brenkite (Ca2(CO3)F2): theory against experiment

Volume. Calculations give 11.65 Å³/atom with r²SCAN and 11.46 Å³/atom with r²SCAN+rVV10. Experiment gives 11.82 Å³/atom (diffraction).

Density. Calculations give 3.17 g/cm³ with r²SCAN and 3.23 g/cm³ with r²SCAN+rVV10. Experiment gives 3.126 g/cm³ (brenkite, calculated from X-ray cell).